DFT results

alpha-LiAlO2 (R-3m, no. 166) by GW (G0W0@PBE) → theoretical min. direct gap 9.820 eV
Ag5FCl4 (I4/mmm, no. 139), (100)-plane biaxial strain: +3%, cell clamped out of plane by GFN1-xTB (tight binding) → theoretical min. direct gap 1.915 eV
ordered AlAs0.5Sb0.5 (P3m1, no. 156) by HSEsol → theoretical min. direct gap 0.918 eV
NaMnAs (P4/nmm, no. 129), shear strain of +4.5% between the [110] and [001] directions by PBEsol → theoretical min. direct gap 0.611 eV
YScO3 (P3m1, no. 156) by PBE → theoretical min. direct gap 4.106 eV
CuGaSi2O6 (C2/c), on the lattice of CuAlSi2O6 by LDA+U → theoretical min. direct gap 2.676 eV
Ag2BiO3 (Pc, no. 7), shear strain of +3.38% between the [100] and [010] directions by HSE03 → theoretical min. direct gap 1.450 eV [expt.: Ag2BiO3 (Pnn2): optical gap 1.25 eV (roughly, at an unstated temperature, by spectroscopic ellipsometry, on a polycrystal)]
ordered Na0.25Li0.75H (Pmmm, no. 47), (100)-plane biaxial strain: +1.5%, cell clamped out of plane by GW (G0W0@PBE) → theoretical min. direct gap 5.459 eV
BiTeCl (P63mc, no. 186), (0001) biaxial strain, ε = -1% by revPBE+D3(BJ) → theoretical min. direct gap 1.270 eV [expt.: BiTeCl (P63mc): band gap 0.77 eV (an absorption edge that doping may raise slightly, at 5 K, by infrared transmission, on thin flakes)]
Ba3SnS5 (I4/mcm, no. 140), (001)-plane biaxial strain: +3%, cell clamped out of plane by HSE06@PBE → theoretical min. direct gap 2.716 eV
CaMgF2I2 (R-3m, no. 166), keeping the CaCdF2I2 lattice by HSE06@PBE → theoretical min. direct gap 4.565 eV
SnSSe, sheet by r²SCAN → theoretical min. direct gap 0.887 eV
In2AlN3 (I-4m2, no. 119) by PBE0@PBE → theoretical min. direct gap 1.967 eV
Cd2Mg2S3Te (P3m1) by HSEsol → theoretical min. direct gap 1.050 eV
SrAl2HfO6 (R32) by TPSS → theoretical min. direct gap 3.921 eV
Al4SbAs3 (P-43m), -1.5% uniaxial strain along [001] by SCAN → theoretical min. direct gap 0.972 eV
ordered In0.125Ga0.875Se (P3m1, no. 156), (0001) biaxial strain, ε = -1.5% by HSE06@PBE → theoretical min. direct gap 1.684 eV
Cs2Ni3P2Br2 (Fmm2), at 2 GPa by TASK → theoretical min. direct gap 1.718 eV
ScBN2 (P3m1, no. 156), keeping the AlBN2 lattice by GW (G0W0@PBEsol) → theoretical min. direct gap 3.204 eV
BaSrZrTiO6 (F-43m) by HSE06 → theoretical min. direct gap 3.897 eV
WMoTe4, sheet by HSE06@PBE → theoretical min. direct gap 1.529 eV
HfWO5 (Pmn21, no. 31) by PBEsol → theoretical min. direct gap 0.968 eV
Sn2Sc2Se5 (Cm, no. 8) by HSE06 → theoretical min. direct gap 1.752 eV
Li2TaNbO6 (C2/m, no. 12), -1.2% [100] uniaxial strain by HSE06@PBE → theoretical min. direct gap 5.801 eV
YScGaN3 (P3m1, no. 156), (0001) biaxial strain, ε = -2% by HSE06 → theoretical min. direct gap 2.836 eV
SrHfO3 (Pm-3m, no. 221), keeping the SrRuO3 lattice by PBE → theoretical min. direct gap 3.977 eV [expt.: SrHfO3 (Pnma): band gap 6.1 eV (film, spectroscopic ellipsometry)]
SnO2 (P42/nmc, no. 137) by GW (G0W0@PBE) → theoretical min. direct gap 2.161 eV [expt.: SnO2 (rutile, P42/mnm): band gap 3.5 eV]
Y2TaNbO8 (P2, no. 3), under 12 GPa pressure by PBE → theoretical min. direct gap 3.854 eV
tetragonal zircon BiVO4 (I41/amd, no. 141), under 6 GPa pressure by LDA → theoretical min. direct gap 2.193 eV
Mg2CdZn3O6 (P3m1) by optB88-vdW → theoretical min. direct gap 1.314 eV
Zn6MoWN8 (Pm, no. 6), (010) biaxial strain, ε = +1% by HSE06@PBE → theoretical min. direct gap 3.948 eV
LiZnF3 (Pnma, no. 62) by PBE0@PBE → theoretical min. direct gap 7.512 eV